First-principles data

Crystal & Symmetry & Case & Functional & Remark & top zone-centre optical mode [cm^-1] & expt. \\
\hline
KTaSe2 & P63/mmc & - & optB88-vdW & without LO-TO splitting & 255 & - \\
Cs3RbSe2 & P-4m2 & - & LDA & without LO-TO splitting & 115 & - \\
LiTiCoSn & F-43m, No. 216 & - & optPBE-vdW & without LO-TO splitting & 437 & - \\
TiNiSi2 & P4/mmm, No. 123 & - & PBEsol & without LO-TO splitting & 411 & - \\
C7H10O5 & P1, No. 1 & at 1 gigapascals & MACE-MPA-0+D3(BJ) (machine-learned potential) & without LO-TO splitting & 3249 & - \\
YPt7 & Fm-3m, No. 225 & - & PET-OMAD-S (machine-learned potential) & without LO-TO splitting & 217 & - \\
Ni4Sn & R-3m, No. 166 & - & r2SCAN & without LO-TO splitting & 261 & - \\
Mo4Ir & I4/m, No. 87 & - & PBEsol & without LO-TO splitting & 235 & - \\
RhAgIr6 & P4/mmm, No. 123 & - & PET-OMat-S (machine-learned potential) & without LO-TO splitting & 220 & - \\
In2AlP3 & Imm2, No. 44 & constrained to the In2AlAs3 lattice & AM05 & without LO-TO splitting & 362 & - \\
KAlO2 & Pbca & +1.6% biaxial strain in the (001) plane & r2SCAN & without LO-TO splitting & 912 & - \\
MgLi2SiS4 & I-42m, No. 121 & - & PET-MAD-S 1.6 (machine-learned potential) & without LO-TO splitting & 518 & - \\
Ti3CoNi2Si3 & P3m1, No. 156 & - & MACE-MPA-0 (machine-learned potential) & without LO-TO splitting & 332 & - \\
Zn2GaSn & Pmma, No. 51 & - & MACE-MPA-0 (machine-learned potential) & without LO-TO splitting & 141 & - \\
ordered Pb2SnS0.5Te2.5 & P3m1, No. 156 & - & MACE-MPA-0 (machine-learned potential) & without LO-TO splitting & 182 & - \\
BaPbTa2S6 & P4/mmm, No. 123 & - & MACE-MPA-0 (machine-learned potential) & without LO-TO splitting & 385 & - \\
Ca8Ir & Fm-3m & - & PET-OMat-S (machine-learned potential) & without LO-TO splitting & 219 & - \\
gray As & - & +1.2% isotropic strain within the (0001) plane & PET-OMat-S+D3(BJ) (machine-learned potential) & without LO-TO splitting & 246 & As (R-3m): highest zone-centre phonon 256 cm⁻¹ (at room temperature, by Raman spectroscopy, on a single crystal) \\
ordered Cs0.5K0.5ZnSb & P-3m1, No. 164 & - & PBEsol & without LO-TO splitting & 204 & - \\
B6As & R-3m, No. 166 & sheared by +0.75% between the [0001] and [11-20] axes & PBEsol & without LO-TO splitting & 1023 & - \\
MoAl3 & P63/mmc, No. 194 & - & MACE-MPA-0 (machine-learned potential) & without LO-TO splitting & 353 & - \\
Ba2MgF6 & I4/mmm, No. 139 & - & PET-MAD-S 1.6 (machine-learned potential) & without LO-TO splitting & 557 & - \\
GeC & P63/mmc & -3.6% uniaxial strain along [0001], other dimensions held & rev-vdW-DF2 & without LO-TO splitting & 844 & - \\
PbMgSnS3 & P3m1, No. 156 & - & PET-OMAD-S (machine-learned potential) & without LO-TO splitting & 274 & - \\